First-principles data

| Formula | Space group | Case | Theory | Result |
|---|---|---|---|---|
| BaSiF6 | R-3m | - | an estimate of Ce³⁺'s light (PBEsol ΔSCF and a learned potential's force constants, scaled to measurement) | estimated energy of Ce³⁺'s 5d-4f emission 5.29 eV |
| MgSn(BO3)2 | R-3 | (2-1-16) surface | r2SCAN+rVV10 | surface energy 1.5 J/m² |
| Bi2WO6 | Aea2, no. 41 | - | HSE06 hybrid DFT | calculated least direct gap 3.32 eV; calculated band gap with spin-orbit coupling 3.31 eV |
| Ca2PF | R-3m, no. 166 | - | HSE06 hybrid DFT | calculated least direct gap 1.98 eV |